Compound & Symmetry & Case & Theory & Result & experiment \\
\hline
MnP-type RhSi(011) & - & - & RPBE & adsorption energy of CO by RPBE -0.85 eV & - \\
AuTa$_{5}$ & Cmmm & dilute limit of Cu doping & r2SCAN & heat of solution of Cu 0.16 eV; heat of solution of Cu at saturation 0.16 eV; change of volume by one atom of Cu -5.4 Å³; excess of the heat at saturation over that from the element 0.00 eV & - \\
FeCo2B & Pnma & dilute Li solute & r2SCAN & heat of solution of Li -0.05 eV; heat of solution of Li at saturation -0.05 eV; change of volume by one atom of Li -0.9 Å³ & - \\
HgN$_{3}$ & P2$_{1}$/c & - & r²SCAN+rVV10 & lattice energy 213.7 kJ/mol & - \\
Hf$_{3}$NZr$_{6}$ & Cmc2$_{1}$ & - & r2SCAN & volume 21.2 Å³ per atom & - \\
RhSr$_{2}$Zn & P2$_{1}$/m & - & r2SCAN & volume 28.3 Å³ per atom & - \\
Ag$_{2}$CuSbTe$_{4}$(102) & I$\bar{4}$2m & - & r²SCAN+rVV10 & surface energy 0.34 J/m² & - \\
ordered Mg$_{0.4}$Cd$_{0.6}$Te$_{0.2}$S$_{0.8}$ & I$\bar{4}$m2 & Tl$_\text{Cd}$ defect & the study of a defect (r²SCAN+rVV10, against HSE06's band edges, with one trapped carrier's self-interaction removed) & defect's formation energy in mid-gap, under the growth that favours it 0.83 eV; defect's formation energy in mid-gap on its cheapest site, under the growth that favours it 0.83 eV & - \\
Ga$_{2}$VZn & P4/mmm & non-spin-polarized & r²SCAN+rVV10 & density 7.65 g/cm³; cohesive energy 3.30 eV/atom; states at Fermi level 0.595 per eV per atom & - \\
rock-salt SnTe & Fm-3m & - & r2SCAN & volume 32.4 Å³ per atom & volume 31.45 Å³/atom (diffraction) \\
La4P3Se & Cmmm & - & r²SCAN+rVV10 & formation energy -1.99 eV per atom & - \\
La24InTi7O48 & P1 & - & HSE06 & density 5.80 g/cm³; energy above competing phases 81 meV/atom & - \\
HgCd4Te5 & R3m & interstitial Ni & r²SCAN+rVV10 & binding energy of one added Ni atom -1.35 eV; volume that one added Ni atom takes up -2.6 Å³; change of the cell's net moment with one Ni atom added 0.00 μB & - \\
InLuO$_{3}$ & P6$_{3}$cm & - & r²SCAN+rVV10 & formation energy -2.88 eV per atom & - \\
Na$_{2}$O$_{7}$P$_{2}$Zn & P2$_{1}$/c & - & HSE06 & calculated least direct gap 6.29 eV & - \\
hexagonal antiperovskite Ba$_{3}$NSb & - & Vac$_\text{Sb}$ defect & the study of a defect in HSE06 (with r²SCAN+rVV10's lattice and size correction) & distance of the Sb vacancy's deepest level from a band edge, by HSE06 0.59 eV & - \\
ordered Mg$_{0.5}$Hg$_{0.5}$SiSb$_{0.0625}$As$_{1.9375}$ & P1 & - & r²SCANh & magnetic moment 0.00 μB per atom & - \\
AsO$_{3}$Tl & R$\bar{3}$ & - & rev-vdW-DF2 & formation energy -1.21 eV per atom & - \\
Al$_{3}$RuSc$_{2}$ & P6$_{3}$/mmc & - & r2SCAN & shear modulus 75 GPa; Young's modulus 187 GPa & - \\
Au$_{6}$Cu$_{5}$(100) & Immm & - & r2SCAN & surface energy 1.17 J/m² & - \\
Mn2FeAl & Imm2 & - & r2SCAN & volume 13.0 Å³ per atom & - \\
Cu$_{2}$Ni$_{7}$ & P$\bar{3}$1m & - & r2SCAN & magnetic moment 0.50 μB per atom & - \\
CsCl-type ScZn & - & - & PBEsol & magnetic moment 0.00 μB per atom & - \\
L21 GeRu$_{2}$V & - & - & r²SCAN+rVV10 & formation energy -0.44 eV per atom & - \\